Computed values

At the PBEsol level, MnFe3 in Pmm2 (-0.8% biaxial strain in the (010) plane) shows an atomic volume of 9.8 A^3/atom. According to PBEsol, NbV$_2$MoC$_4$ in Pmm2 (P = 5 GPa) has an atomic volume of 9.8 A^3/atom. According to PET-OMAD-S+D3(BJ) (machine-learned potential), Sr2ZnN2 in I4/mmm (-1% biaxial strain in the (100) plane) has an atomic volume of 17.7 A^3/atom. In the lab, unstrained Sr2ZnN2 (I4/mmm) shows a volume of 19.24 Å³/atom (diffraction). According to PBE, GaScYN$_3$ in P3m1 ((0001)-plane biaxial strain: -0.75%) has an atomic volume of 11.9 A^3/atom. According to PBEsol, VO$_2$(R) ((110)-plane biaxial strain: -2.4%) has an atomic volume of 9.3 A^3/atom. As measured, unstrained VO2 (P42/mnm) has a volume of 9.77 Å³/atom (diffraction). According to PET-OMat-S (machine-learned potential), Ni$_4$FeMn$_3$ in P4/mmm ((001)-plane biaxial strain: +1%) has an atomic volume of 12.1 A^3/atom. According to RPBE, LaFePtSi2 in I-4m2 has an atomic volume of 17.6 A^3/atom. At the PET-OMAD-S (machine-learned potential) level, LiPbAlAs2 in Pmmm shows an atomic volume of 25.5 A^3/atom. At the PBEsol level, Zr$_2$HfN$_3$ in P$\bar{6}$m2 ((0001)-plane biaxial strain: +1%) shows an atomic volume of 11.8 A^3/atom. According to PBEsol, HfO2 in P42/nmc (-3.6% biaxial strain in the (001) plane) has an atomic volume of 10.2 A^3/atom. Experiment gives unstrained HfO2 (P21/c) a volume of 11.53 Å³/atom (diffraction). At the MACE-MPA-0 (machine-learned potential) level, Sb$_4$Ga$_3$As$_7$ in R3m shows an atomic volume of 29.9 A^3/atom. According to MACE-MPA-0+D3(BJ) (machine-learned potential), Al$_2$TiLaO$_6$ in I$\bar{4}$2m has an atomic volume of 10.0 A^3/atom. According to MACE-MPA-0 (machine-learned potential), stannite HgCu$_2$SiTe$_4$ in I$\bar{4}$2m ((001)-plane biaxial strain: -3.6%) has an atomic volume of 28.3 A^3/atom. At the r2SCAN level, Cd5S4Se in Cm (+2% biaxial strain in the (010) plane) shows an atomic volume of 26.6 A^3/atom. At the PBEsol level, Al$_8$Cu$_3$Pt in C222 ((001)-plane biaxial strain: +0.75%) shows an atomic volume of 15.0 A^3/atom. According to GFN1-xTB (tight binding), MoSSe in P$\bar{3}$m1 (remark: doubtful: it relaxed to a cell whose proportions differ from the given one's by over 8%) has an atomic volume of 19.1 A^3/atom. At the PBE level, NbTi$_2$VSi$_8$ in Amm2 shows an atomic volume of 14.3 A^3/atom. At the r2SCAN level, AlCl3 in Pm-3m shows an atomic volume of 25.1 A^3/atom. As measured, AlCl3 (C2/m) has a volume of 22.09 Å³/atom (diffraction). According to PBE, Al$_2$Ni$_2$Co in I4/mmm has an atomic volume of 11.6 A^3/atom. At the MACE-MPA-0 (machine-learned potential) level, AlGa$_2$ScO$_6$ in R3 (uniaxial strain ∥ [11$\bar{2}$0]: -0.5%) shows an atomic volume of 10.1 A^3/atom. At the MACE-MPA-0 (machine-learned potential) level, SnAlZn$_3$Pt$_3$ in Amm2 shows an atomic volume of 15.8 A^3/atom. According to PBEsol, In$_3$NAsSb in P3m1 has an atomic volume of 25.4 A^3/atom. At the PBE level, Li$_6$PAs in P$\bar{6}$m2 ((10$\bar{1}$0)-plane biaxial strain: +3%) shows an atomic volume of 16.3 A^3/atom. According to rev-vdW-DF2, Tl2ClI in Amm2 has an atomic volume of 35.5 A^3/atom.